According to PBE+D3(BJ), In2Se (indium selenide) [I4/mmm, tetragonal] (in the Ag2Se lattice) has a lowest optical phonon at the zone centre (negative if imaginary) of 144.1 cm⁻¹.
At the LDA level, SrNbO2Se [P4/mmm, tetragonal] (at 10 GPa) shows a change in volume of -6.487 %.
At the GGA-PBEsol level, SnSiO4 [Pmn21] (-0.75% biaxial strain in the (100) plane) shows a lowest optical phonon at the zone centre (negative if imaginary) of 125.7 cm⁻¹, a mean electronic relative permittivity of 4.047 and a long-wavelength refractive index (mean over directions) of 2.012.
At the LDA level, InS (indium sulfide) [I4/mcm, tetragonal] (-1.5% strain applied along the [110] axis) shows a mean transverse strain of 0.444 %.
At the HSE level, AuCuO (gold copper oxide) [Cmme, orthorhombic] (at 1.5 GPa) shows a theoretical band gap of 1.39 eV.
At the LDA level, FeCl3 (iron chloride) [P63/mcm, hexagonal] shows a magnetic moment of 0.25 μB per atom.
According to GGA-PBE, ordered Si0.5Ge0.5 [Amm2, orthorhombic] (under biaxial strain of +2.4% in the (100) plane, other dimensions fixed) has a mean distance to the nearest neighbour of 2.445 Å, a shortest distance from Si to its first shell of neighbours of 2.422 Å and a longest distance from Si to its first shell of neighbours of 2.496 Å.
At the GGA-PBE level, BaSrIn2O5 (barium strontium indium oxide) [Cc, monoclinic] shows a shortest distance from In to its first shell of neighbours of 2.044 Å and a longest distance from In to its first shell of neighbours of 2.354 Å.
At the GGA-PBE level, NiAuSn8 [C222] (+4.5% uniaxial strain along [001]) shows a theoretical band gap of 0.00 eV.
According to PET-MAD-S 1.6+D3(BJ) (machine-learned potential), PbSrF2I2 [R-3m] has an elastic constant C44 of 1.81 GPa and a Poisson's ratio (Hill average) of 0.339.
At the GGA-PBEsol level, LaAgO2 (lanthanum silver oxide) [R-3m, rhombohedral] (at 10 GPa) shows a static dielectric constant of 10.4.
According to rigid-ion Morse (force field), GeSi2O6 [C222] (at 6 GPa) has a volume of 14.3 Å³ per atom.
At the r²SCAN level, luzonite Ga0.75Al0.25As [P-43m, cubic] (at 6 GPa) shows a theoretical smallest direct gap of 1.694 eV. Measurements on Ga0.75Al0.25As (alloy, F-43m) find a band gap of 1.81 eV (film, 300 K, direct, reflectivity).
According to PBE+D3, a 2D slab of AuCl (gold chloride) has an electron affinity of 3.54 eV.
At the GGA-PBE level, ordered W0.5Mo0.5 [Cmmm, orthorhombic] (biaxial ε∥ = -4.5%, (001) plane) (remark: without LO-TO splitting) shows a highest zone-center phonon of 238 cm⁻¹.
According to GGA-PBEsol, a 2D slab of GaSe (gallium selenide) has an ionization energy of 5.85 eV.
According to GW (G0W0 from PBE), NaCoO2 (sodium cobalt oxide) [P-3m1, trigonal] has a theoretical smallest direct gap of 2.036 eV.
According to PBE+D3(BJ), Se [P3121] (+3% biaxial strain in the (0001) plane, other dimensions held) has an energy relative to the unstrained cell of 4.960 meV/atom and a mean in-plane stress, positive in tension of 1.048 GPa.
At the PET-OMat-S (machine-learned potential) level, FeNi2ZnAl2 [Pm] shows a lowest optical phonon at the zone centre (negative if imaginary) of 100.2 cm⁻¹.
At the GGA-PBEsol level, CoO (cobalt oxide) [R3m, rhombohedral] (biaxial ε∥ = -3%, (0001) plane) shows a volume of 10.3 Å³ per atom. In the lab, unstrained CoO (Fm-3m) shows a volume of 9.68 Å³/atom (diffraction).
According to GW (G0W0 from PBE), CdZnSSe [Pmm2, orthorhombic] has a theoretical smallest direct gap of 1.620 eV. When Cd0.5Zn0.5S0.5Se0.5 (wurtzite, P63mc) is measured, the band gap is 2.43 eV (film, 300 K, optical transmission).
According to GGA-PBEsol, intermetallic GdPtHgMg [F-43m, cubic] (at 1.5 GPa) has a density of states within about 0.2 eV of the Fermi level of 0.605 states/eV per atom, a spin polarisation near the Fermi level of -4.89 % and a largest spin moment on one atom of 6.981 μB.
According to PBE+D3(BJ), 2H-PbI2 [P-3m1] (-3.6% biaxial strain in the (0001) plane) has an electron effective mass of 0.30 electron masses.
At the GGA-PBEsol level, B2 CoAl [Pm-3m, cubic] shows a formation energy of -0.62 eV per atom. In the lab, it shows a formation enthalpy of -26.4 kcal/mol (298 K).